Q: What does PBEsol give for SrGa2 (P6/mmm)?
A: The density of states N(E) averaged over approximately EF ± 0.2 eV is 0.440 states/eV per atom and the mean Fermi velocity ⟨vF⟩ is 5.601 10⁵ m/s.

Q: What does PBEsol give for MgRh4Ga3 (Cmmm)?
A: The density of states N(E) averaged over approximately EF ± 0.2 eV is 0.183 states/eV per atom.

Task: estimate the AM05 result for PbAl2ZrO6 (P4/mmm).
Answer: electron band mass 0.69 m_0

Task: estimate the r2SCAN result for Hf4Ni7Ge6 (Im-3m) (at a pressure of 2.5 GPa).
Answer: cell length a 7.803 Å, density 10.91 g/cm3, average distance from each atom to its closest neighbor 2.505 Å and mean first-shell distance at the Ni site 2.633 Å

Task: estimate the r2SCAN result for orthorhombic LaTiO3 (Pnma) (-1.6% uniaxial strain along [001]).
Answer: cell length a 5.656 Å, unit cell dimension b 7.924 Å, lattice parameter c 5.473 Å, density 6.358 g/cm3, average distance from each atom to its closest neighbor 2.100 Å and minimum first-shell coordination distance d_min of O 2.008 Å
Experimentally, LaTiO3 (orthorhombic perovskite, Pnma) has a = 5.633, b = 5.617, c = 7.915 Å (300 K, Pbnm setting, x-ray diffraction, on the paper's own axes).

Task: estimate the LDA result for Bi2RuScO6 (P4/mmm).
Answer: net spin moment 0.00 μ_B/atom

Task: estimate the PET-OMat-S (machine-learned potential) result for Lu3PBi2 (P-3m1) (-0.75% biaxial strain in the (0001) plane).
Answer: volume 26.6 Å3/atom

Task: estimate the rev-vdW-DF2 result for Al2Se5 (C2/m).
Answer: hole conductivity effective mass (directional harmonic mean) 0.784 m_0